First-principles data

Q: What does revTPSS give for PdRu3Sc4 [I4/mmm]?
A: The D(E) averaged from about 0.4 eV below to about 0.4 eV above E_F is 0.580 states/eV per atom.

Q: What does LDA give for CrMoN4V2 [P-6m2] (cell parameters taken from Ta2MoCrN4)?
A: The D(E) averaged from about 0.2 eV below to about 0.2 eV above E_F is 0.587 states/eV per atom.

Task: estimate the HSE06 result for AlInS2 [C2/m] (remark: doubtful: it includes the strain energy of another functional's geometry).
Answer: ΔH_f -0.90 eV atom⁻¹

Q: What does r2SCAN give for FeGe2SeTe2 [Immm] (remark: not the ground state)?
A: The crystallographic density D_x is 6.271 g/cm^3, the mean nearest-neighbor separation is 2.777 angstrom, the unit cell dimension a is 4.025 angstrom, the cell parameter along the b axis is 5.812 angstrom, the unit-cell parameter c is 12.12 angstrom and the ⟨d_NN⟩ (Fe site, 6-fold coordination) is 2.826 angstrom.

Q: What does r2SCAN give for GaRe5 [Cmmm]?
A: The Debye temperature (elastic) is 267.4 K.

Q: What does PET-OMat-S (machine-learned potential) give for FNiO2 [C2221]?
A: The lowest optical-branch frequency at the BZ center (negative for an imaginary mode) is 105.6 cm^-1.

Task: estimate the PBEsol result for Mo2B [P-31m] (on the lattice of Mo2C).
Answer: calculated electronic band gap 0.00 eV
Experiment gives unstrained Mo2B (I4/mcm) a band gap of 0 eV (a metal, no gap).

Task: estimate the r2SCAN result for ReS2SeSnTe [Cm] (under biaxial strain of +3% in the (010) plane).
Answer: unit cell dimension a 12.86 angstrom, cell parameter along the b axis 7.009 angstrom, unit-cell parameter c 9.409 angstrom, crystallographic density D_x 6.096 g/cm^3, mean nearest-neighbor separation 2.489 angstrom and minimum distance from S to its nearest neighbors 2.334 angstrom

Task: estimate the r2SCAN+rVV10 result for NbHfSTe3 [P3m1].
Answer: D(E) averaged from about 0.2 eV below to about 0.2 eV above E_F 0.650 states/eV per atom

Q: What does HSE06+D3 give for C22H14 [P-1] (at a pressure of 0.5 GPa)?
A: The calculated smallest direct gap is 1.199 eV.
As measured, C22H14 (P-1) at ambient pressure has an optical gap of 1.78 eV (10 K, reflectance and transmission).

Q: What does r2SCAN give for Si3Sn5 [P-4m2] (+2.25% [110]/[001] shear strain)?
A: The mean nearest-neighbor separation is 2.617 angstrom, the minimum distance from Sn to its nearest neighbors is 2.612 angstrom and the first-shell Sn bond distance (max.) is 2.790 angstrom.

Task: estimate the r2SCAN result for Co2O [Pnnm] (cell parameters taken from Co2N).
Answer: calculated electronic band gap 0.00 eV

Q: What does r2SCAN give for Ag2Cu3PdSn6 [P3m1] (+1% uniaxial strain parallel to [0001])?
A: The atomic volume is 20.4 Å³/atom.

Task: estimate the r2SCAN result for Cl2H4MnO2 [C2/m] (ε = +3% along [001], all other strain components zero) (remark: not the ground state).
Answer: maximum local spin moment 4.562 μ_B, E(ε) − E(0) 1.192 meV/atom and uniaxial stress σ (positive in tension) 1.374 GPa

Q: What does SevenNet-0 (machine-learned potential) give for MnSiZn [P4/nmm] (remark: not the ground state)?
A: The atomic volume is 13.8 Å³/atom.

Q: What does r2SCAN give for CrPt4 [I4/m] (remark: not the ground state)?
A: The D(E) averaged from about 0.2 eV below to about 0.2 eV above E_F is 1.270 states/eV per atom, the spin polarisation of the electronic states near the Fermi level is 37.38 % and the maximum local spin moment is 3.074 μ_B.

Q: What does PBEsol give for GeS3Sr2 [C2/c]?
A: The optical absorption threshold at 10 per micron is 2.470 eV, the optical reflectance for 589 nm light is 27.45 %, the index of refraction n for 589 nm light is 3.201, the extinction coefficient at 589 nm is 0.001, the index of refraction n for 193 nm light is 1.633 and the extinction coefficient at 193 nm is 1.533.

Q: What does LDA give for HfNO2Sc [I212121] (under biaxial strain of -1% in the (001) plane)?
A: The orientationally averaged effective hole mass (harmonic average) is 0.934 m_0.

Q: What does r2SCAN+D3(BJ)+SOC give for Au4Hf [I4/mmm] (cell parameters taken from NbAu4)?
A: The D(E) averaged from about 0.2 eV below to about 0.2 eV above E_F is 0.515 states/eV per atom.

Q: What does r2SCAN give for WC-type TeZr (-1.2% uniaxial strain parallel to [11-20])?
A: The unit cell dimension a is 3.805 angstrom, the unit-cell parameter c is 3.881 angstrom, the crystallographic density D_x is 7.524 g/cm^3, the mean nearest-neighbor separation is 2.923 angstrom, the minimum distance from Zr to its nearest neighbors is 2.923 angstrom and the first-shell Zr bond distance (max.) is 2.930 angstrom.
Measurements on unstrained TeZr (P-6m2) find a = 3.763, c = 3.862 Å (diffraction).

Q: What does HSE12 give for C20H8N2S4 [P21] (at a pressure of 4.5 GPa)?
A: The calculated electronic band gap is 2.32 eV.

Q: What does v2-sregTM give for Au2Ba3P4Zn2 [P-3m1] (at a pressure of 6 GPa)?
A: The D(E) averaged from about 0.4 eV below to about 0.4 eV above E_F is 0.186 states/eV per atom.

Q: What does PBEsol give for W3CP [Cmcm]?
A: The atomic volume is 12.7 Å³/atom.

Task: estimate the optB88-vdW result for Ag2I6Te [R-3].
Answer: incompressibility 18 GPa

Q: What does SCAN give for MoTaW2 [Fm-3m] (remark: doubtful)?
A: The Fermi-surface average of v_F is 8.123 10⁵ m/s.

Task: estimate the r2SCAN result for TaNbPd3 [P4mm] (on the lattice of TaNbNi3).
Answer: mean nearest-neighbor separation 2.586 angstrom and Pd-site bond distance averaged over the first neighbor shell 2.615 angstrom

Q: What does r2SCAN give for AuIn2Ni3 [P6/mmm] (under biaxial strain of -0.8% in the (0001) plane)?
A: The D(E) averaged from about 0.2 eV below to about 0.2 eV above E_F is 0.772 states/eV per atom, the E(ε) − E(0) is 1.766 meV/atom and the mean in-plane stress σ_∥ (positive = tensile) is -2.182 GPa.

Task: estimate the HSE06@PBE result for a free-standing 2D crystal of S4SeTeZr3.
Answer: calculated electronic band gap 1.63 eV

Q: What does MVS give for Au6Sn2Bi3Sb [Amm2] (+1.6% uniaxial strain along [001])?
A: The D(E) averaged from about 0.4 eV below to about 0.4 eV above E_F is 0.406 states/eV per atom.

Q: What does r2SCAN give for SnGe [C2/m] (-3.6% biaxial strain in the (010) plane)?
A: The D(E) averaged from about 0.2 eV below to about 0.2 eV above E_F is 0.360 states/eV per atom.

Task: estimate the PET-MAD-S 1.6+D3(BJ) (machine-learned potential) result for Ag2GaInS4 [I-42m].
Answer: atomic volume 22.6 Å³/atom

Task: estimate the r2SCAN result for Ga2SeY2 [R-3m].
Answer: unit cell dimension a 4.110 angstrom, unit-cell parameter c 22.87 angstrom, crystallographic density D_x 5.902 g/cm^3, mean nearest-neighbor separation 2.749 angstrom, minimum distance from Ga to its nearest neighbors 2.449 angstrom and first-shell Ga bond distance (max.) 2.449 angstrom